Computed values

When AuLa2 in Pnma, No. 62 is calculated with r2SCAN, the shear modulus is 15 GPa and the Young's modulus is 40 GPa.
We ran the study of doping limits (r²SCAN+rVV10, against HSE06's band edges) on Al2BeN4Si in I-42m, No. 121 and found that its n-type doping limit below the conduction-band bottom is 0.19 eV, its p-type doping limit above the valence-band top is 2.45 eV and its higher doping limit is 2.45 eV.
When Na5AgGe2S7 in C2/c is calculated with r2SCAN, the net moment is 0.00 μB/atom.
When In4LiSr in Cmcm, No. 63 is calculated with r²SCAN+rVV10, the shear modulus is 22 GPa and the Young's modulus is 57 GPa.
We ran r2SCAN on C7Nb10 in C2/m, No. 12 and found that its surface energy of the lowest termination of the easiest face at the C-rich limit is 2.07 J/m² and its work function of the lowest termination of the easiest face at the C-rich limit is 3.75 eV.
When SiTiW in Pnma, No. 62 is calculated with r2SCAN, the bulk modulus is 208 GPa.
We ran G0W0@HSE06 with spin-orbit coupling on CdMg3Te4 in P-43m, No. 215 (start: HSE06) and found that its calculated band gap is 3.23 eV. Experimentally, CdMg3Te4 (alloy, F-43m) has a band gap of 2.8 eV (film).
We ran r2SCAN on CrSiV6 in Pm-3, No. 200 and found that its largest atomic moment is 1.74 μB, its magnetisation is 0.02 T, its size of the spin polarisation at Fermi level is 6 % and its lead of parallel spins over the best other order is 88 meV per magnetic atom.
When CaIn2Se4 in R-3m, No. 166 is calculated with r²SCAN+rVV10, the density is 4.77 g/cm³, the energy above competing phases is 34 meV/atom and the cohesive energy is 3.73 eV/atom.
We ran PBEsol on CaO3Tc in Pnma, No. 62 and found that its largest atomic moment is 1.18 μB, its magnetisation is 0.00 T and its lead of parallel spins over the best other order is -201 meV per magnetic atom.
When platinum cobalt oxide delafossite is calculated with RPA on RPBE's orbitals, for r²SCAN's lowest face, the surface energy by the RPA is 1.63 J/m².
We ran r2SCAN on a (110) slab of L21 Co2SnZr and found that its surface energy is 1.95 J/m2.